Simulation summary

1. SrMn3(PO4)3 (Imma): r2SCAN+U shear modulus 50 GPa, Young's modulus (Y) 129 GPa
2. calcium scandium arsenide CaScAs (I4/mmm): PBEsol ρ 3.85 g cm⁻³, ΔE vs. competing phases 34 meV per atom, DOS at EF 0.79 per eV per atom
3. KSr2Si4O10F (P-1): r2SCAN average volume per atom 14 Å3/atom
4. intermetallic NbRh (Pmma): r2SCAN net spin moment 0.0 μ_B/atom
5. Sc₄V₂₃Ge₂₄Sb (C2): r2SCAN highest magnetic moment on any atom 0.40 μB, saturation magnetic polarisation Js 0.00 T, unsigned degree of spin polarisation at EF 4 %
6. intermetallic Nb₃WMo₆ (P2₁/m), (311̄) face: r2SCAN E_vac − EF 4.5 eV
7. hafnium tantalum carbide HfTaC₂ (P4/mmm), (110) face: r2SCAN E_ads(H) from r2SCAN 0.159 eV
8. sapphire (aluminium oxide): HSE06 K_HSE06 258 GPa, HSE06 shear modulus G 164 GPa, Young's modulus calculated with HSE06 406 GPa; vs experiment: bulk modulus 251 GPa (trigonal, polycrystal, 293 K), shear modulus 145 GPa (ceramic, 99% alumina, sintered, not fully dense, sonic method), Young's modulus 370 GPa (ceramic, 99.5% dense)
9. zirconium vanadium silicide Zr₂V₃Si₄ (Pnma), (021) face: r2SCAN surface energy 2.3 J/m²
10. Pd7InSi2 (I4/mmm), neutral Si vacancy: r2SCAN change in net spin moment caused by a single vacancy 0.00 μB
11. calcium vanadium nitride Ca₃VN₃ (Cmcm): G0W0 from r2SCAN computed min. direct gap (G0W0, incl. SOC) 1.68 eV, computed energy difference between the lowest direct and fundamental quasiparticle gaps (G₀W₀ including spin–orbit coupling) 0.00 eV
12. intermetallic Ce₄Pd₃Bi₈ (P4̄m2): r2SCAN+rVV10 average volume per atom 27 Å3/atom
13. aluminum titanium nitride AlTi₄N₃ (P6₃/mmc): r2SCAN average volume per atom 11 Å3/atom; vs experiment: volume 11.33 Å³/atom (diffraction)
14. MnGeO3 (C2/c), (110) surface: r2SCAN+U VBM depth below vacuum 5.9 eV
15. samarium niobium nitride SmNbN₂ (Pnma): r2SCAN shear modulus 129 GPa, Young's modulus (Y) 325 GPa
16. intermetallic Li₃URh₄ (P4/mmm): r2SCAN net spin moment 0.0 μ_B/atom
17. silver aluminum titanium oxide AgAl₁₆Ti₇O₄₀ (Fmm2): r2SCAN heat of formation -3.1 eV per atom
18. tin vanadium oxide SnVO₄ (I4₁md): r2SCAN+U+rVV10 ρ 5.94 g cm⁻³, ΔE vs. competing phases 40 meV per atom
19. platinum rhodium sulfide Pt₃₁RhS₃₂ (Immm): r2SCAN heat of formation -0.5 eV per atom
20. Mn4Fe3Al (Immm), (001) surface: RPBE OH adsorption energy using the revised PBE functional of Hammer, Hansen and Nørskov -0.91 eV
21. Cu₂CdSnSe₃S (Cm): HSE06 with spin-orbit coupling Eg,dir − Eg (HSE06+SOC) 0.00 eV, spin–orbit lowering of the HSE06 gap Eg 0.05 eV
22. calcium cobalt aluminum oxide Ca₃Co₁₆AlO₃₂ (C2): r2SCAN+U (remark: the magnetic order is undecided) net spin moment 0.1 μ_B/atom
23. AgAlSiSe₄ (I4̄): r2SCAN+rVV10 average volume per atom 24 Å3/atom
24. CoNi (Pmma): r2SCAN ρ 9.19 g cm⁻³, ΔE vs. competing phases -9 meV per atom, cohesion energy 4.71 eV per atom, DOS at EF 0.55 per eV per atom